DFT results

Crystal & Symmetry & Functional & Result & experimental value \\
\hline
hemimorphite (Zn$_{4}$Si$_{2}$O$_{7}$(OH)$_{2}$·H$_{2}$O) & - & LDA & lattice constant a 8.292 Å; b-axis length 10.646 Å; c-axis lattice parameter 4.964 Å & a = 8.366, b = 10.714, c = 5.113 Å (70 K, diffraction, on the paper's own axes) \\
monoclinic KCu$_{3}$S$_{2}$ & C2/m & r2SCAN & lattice constant a 14.536 Å; b-axis length 3.875 Å; c-axis lattice parameter 8.258 Å; interaxial angle β 113.05 degrees & a = 14.773, b = 3.946, c = 8.182 Å (single crystal, X-ray diffraction, on the paper's own axes) \\